Task: estimate the PBE result for LuAlO3 (R3c, no. 161).
Answer: formation energy -3.24 eV per atom

Task: estimate the PBE+D3(BJ) result for a 2D form of Td-WSe2 (1-layer-thick film).
Answer: cleavage energy 0.54 J/m²

Task: estimate the PBE0 result for the Si_P defect (site 2 of 3) in Al4P3Sb (P1, no. 1) (1 out of 12) (remark: doubtful).
Answer: net spin moment of the cell 0.000 μB and largest spin moment on one atom 0.000 μB

Q: What does r²SCAN give for the (100) surface plane of TiW2 (Fmmm, no. 69) (t_film = 7.8 Å)?
A: The work function is 4.01 eV.

Task: estimate the revPBE+D3(BJ) result for Ga2AlAs2N (Pm, no. 6) (remark: doubtful: it includes the strain energy of another functional's geometry).
Answer: energy of mixing from Ga2AlN3 and Ga2AlAs3 in the Pm structure 219.7 meV/atom

In experiments on W (bcc, Im-3m), the mean surface energy is 2.8 J/m².
Task: estimate the vdW-DF-cx result for the (110) surface of W (Im-3m) (15.6 Å film) (remark: doubtful: it includes the strain energy of another functional's geometry).
Answer: surface energy 3.78 J/m²

As measured, Si (Fd-3m) has a shear modulus of 65.97 GPa (298 K) and a Young's modulus of 165 GPa (bulk).
Task: estimate the GFN1-xTB (tight binding) result for bct Si (I4/mmm, no. 139).
Answer: shear modulus (Hill average) 34.81 GPa, Young's modulus (Hill average) 90.85 GPa, elastic constant C11 120.8 GPa, elastic constant C12 52.87 GPa, elastic constant C13 49.50 GPa and elastic constant C33 157.1 GPa

Task: estimate the r²SCAN result for the neutral Vac_Al defect (next to 11 Al and 1 Cu) in CuAl4 (Immm, no. 71) (35-atom simulation cell, Al-rich chemical potentials) (remark: doubtful: it includes the strain energy of another functional's geometry).
Answer: formation energy 0.58 eV

Task: estimate the PBEsol result for the (111) surface of α-Sn (Fd-3m) (11.3 Å film, hydrogen-capped).
Answer: ionization energy 4.55 eV

Q: What does PBEsol give for the (11-20) surface plane of FeNiAs4 (R-3m, no. 166) (t_film = 8.2 Å) (remark: doubtful)?
A: The surface energy is 0.78 J/m².

Experimentally, GaAl2N3 (alloy, P63mc) has a band gap of 4.87 eV (film, optical transmittance and reflectance).
Q: What does PBE give for the C_N defect (next to 1 Al and 3 Ga) in GaAl2N3 (P63mc, no. 186) (16.7% C-doped)?
A: The computed widest gap near the Fermi level is 1.442 eV and the computed gap between filled and empty levels is 0.000 eV.

Measurements on CaS (Fm-3m) find a band gap of 4.4 eV (indirect).
Task: estimate the HSE06@PBE result for B3 CaS.
Answer: computed widest gap near the Fermi level 4.537 eV and computed gap between filled and empty levels 4.537 eV

Experiment gives GaSe (phase not stated) an electron affinity of 3.35 eV.
Q: What does PBE+D3 give for a 2D form of 4H-GaSe (4L) (remark: doubtful)?
A: The electron affinity is 4.00 eV.

Q: What does r²SCAN give for the (100) surface of Ga3Al2AsSb4 (Imm2) (8.6 Å film)?
A: The computed band gap is 0.76 eV.

Q: What does r²SCAN+D3(BJ)-ATM give for the (110) surface plane of Sc3InN4 (P4/mmm, no. 123) (t_film = 6.8 Å)?
A: The electron affinity is 2.42 eV.

Task: estimate the PBE0@PBE result for a 2D form of BiSbTe3 (R3m, no. 160) (2L) (remark: doubtful).
Answer: ionization energy 5.19 eV